DFT results

Q: What does DFT (PBEsol) give for cupric chromite (CuCr$_2$O$_4$) (space group #227)?
A: The electronic DOS in a window of about ±0.4 eV centered on the Fermi energy is 0.556 states/eV per atom, the spin polarization ratio near the Fermi energy is 98.19 % and the maximum site-projected spin moment is 2.307 μB.
When CuCr2O4 (Fddd) is measured, the ordered moment is 2.61 μB (for Cr, 2 K, neutron powder diffraction).

Q: What does r2SCAN meta-GGA give for a neutral missing platinum atom (v$_{Pt}$) (site 4 of 4) in Pt$_4$NiCuAl$_9$ (space group #1) (45-atom cell)?
A: The electronic DOS in a window of about ±0.4 eV centered on the Fermi energy is 0.421 states/eV per atom.

Q: What does r2SCAN meta-GGA give for a neutral Ca vacancy (13-fold site) in Ca3Cu4Si2 (space group C2/m) (27-atom cell)?
A: The electronic DOS in a window of about ±0.4 eV centered on the Fermi energy is 0.431 states/eV per atom.

Q: What does r2SCAN meta-GGA give for a substitutional lithium impurity at the gallium site (Li$_{Ga}$) in Nb$_4$GaC$_2$P (space group #187) (1 in 4)?
A: The electronic DOS in a window of about ±0.4 eV centered on the Fermi energy is 0.346 states/eV per atom.